zinc-blende ZnSe (F-43m): calculated and measured properties

Grüneisen parameter at 300 K: calculated: GGA-PBEsol 0.809; a learned potential, quasi-harmonic to first order, on a structure that the potential relaxed and DFT didn't 0.8; DFT-LDA 0.776; r²SCAN+rVV10, quasi-harmonic to first order 0.83; r²SCAN, quasi-harmonic to first order 0.88; GGA-PBE 0.885; r²SCAN 0.88; PET-OMAD-S (machine-learned potential) 0.743; PBEsol, quasi-harmonic to first order 0.82 | lab: 0 (zincblende, low-temperature limit, from thermal expansion); 0.75 (high-temperature value, thermal expansion)
Band gap: calculated: GW (G0W0 from LDA) 2.01 eV; GGA-PBEsol 1.24 eV; r²SCAN 1.87 eV; GGA-PBE 1.16 eV; PBE0 2.85 eV; r²SCANh 2.55 eV; G0W0 from HSE06, on the r²SCAN structure 3.01 eV; mBJ 2.87 eV; QSGW, on the r²SCAN structure 3.36 eV; DFT-LDA 1.24 eV; MS2 1.68 eV; GW (G0W0 from PBEsol) 2.31 eV; GW (G0W0 from PBE) 2.36 eV; optB86b-vdW 1.14 eV | lab: 2.71 eV (298 K); 2.67 eV (zincblende); 2.6 eV (0 K)
Hole mobility at 300 K: calculated: PBEsol on HSE06 bands + spin-orbit coupling 77.03 cm²/(V s) | lab: 28 cm²/(V s) (300 K, undoped); 50 cm²/(V s) (295 K, drift mobility, time of flight)
Density: calculated: HSE06+D3 5.4 g/cm³; r²SCANh 5.27 g/cm³; r²SCAN 5.27 g/cm³; DFT-LDA 5.564 g/cm³; r²SCAN+rVV10 5.34 g/cm³; HSEsol 5.36 g/cm³; GGA-PBEsol 5.356 g/cm³; GGA-PBE 5.088 g/cm³; HSE 5.17 g/cm³; r²SCAN+D3(BJ) 5.36 g/cm³; PBE+D3(BJ) 5.29 g/cm³ | lab: 5.27 g/cm³ (Irtran 4)
Thermal expansion at 300 K: calculated: r²SCAN+rVV10, quasi-harmonic to first order 7.2 10⁻⁶/K; GGA-PBE 8.695 10⁻⁶/K; r²SCAN, quasi-harmonic to first order 7.9 10⁻⁶/K; PBEsol, fully quasi-harmonic 7.7 10⁻⁶/K; DFT-LDA 6.51 10⁻⁶/K; PBEsol, quasi-harmonic to first order 7.4 10⁻⁶/K; r²SCAN 7.9 10⁻⁶/K; PET-OMAD-S (machine-learned potential) 6.947 10⁻⁶/K; a learned potential, quasi-harmonic to first order, on a structure that the potential relaxed and DFT didn't 6.8 10⁻⁶/K; r²SCAN+rVV10 7.5 10⁻⁶/K; GGA-PBEsol 7.315 10⁻⁶/K | lab: 7.1 10⁻⁶/K (273 K); 7.6 10⁻⁶/K (zincblende); 7.2 10⁻⁶/K (sphalerite)
Poisson's ratio: calculated: GGA-PBEsol 0.308; r²SCAN+rVV10 0.309; GGA-PBE 0.294; MACE-MPA-0 (machine-learned potential) 0.301; HSE 0.295; Stillinger-Weber (force field) 0.312; r²SCAN 0.298; PBE0 0.296; PBE+D3(BJ) 0.311; AM05 0.294; RPBE 0.278; r²SCANh 0.3; DFT-LDA 0.31; LAK 0.281 | lab: 0.28 (zinc blende)